When B2 HfRu (geometry optimized with r2SCAN) is calculated with RPA, the energy of formation is -0.84 eV/atom. Experiment gives it a formation enthalpy of -183.6 kJ/mol (calorimetry). We ran BLYP on hexagonal K3SmGa3B12S12I [No. 182] and found that its energy of formation is -0.85 eV/atom.